Computed values

formula, symmetry, functional, volume [Å³/atom], experimental value
Ru3NiAl6, Amm2, r²SCAN, 13.3, -
K2NiF4-type Ca2GeO4, I4/mmm, r²SCAN, 11.7, "Ca2GeO4 (Pnma): volume 14.46 Å³/atom (295 K, diffraction)"
BaCaO2, P4/mmm, HSE06, 18.0, -
Y₅GeTe₄, "I4/m, No. 87", PET-OMAD-S (machine-learned potential), 27.2, -
SrTiO3, P21/m, PET-OMat-S (machine-learned potential), 16.8, SrTiO3 (Pm-3m): volume 11.85 Å³/atom (diffraction)
TiRu₂RhAl₂, "P4mm, No. 99", GGA-PBEsol, 13.6, -
BaGeP₂, "I4̄2d, No. 122", PBEsol+D3(BJ), 24.4, -
CoAu₂CuSn₄, "P3m1, No. 156", GGA-PBEsol, 19.7, -
Na₂ScO₆I, "R3̄, No. 148", r2SCAN+D3(BJ), 11.5, -
ZrS, "P4/nmm, No. 129", SOGGA, 17.1, volume 19.88 Å³/atom (diffraction)
Mg₂Zn₆Se₃STe₄, "Fmm2, No. 42", HSE06, 26.4, -
Pd₈AuSn₂, "Immm, No. 71", r2SCAN+rVV10, 16.3, -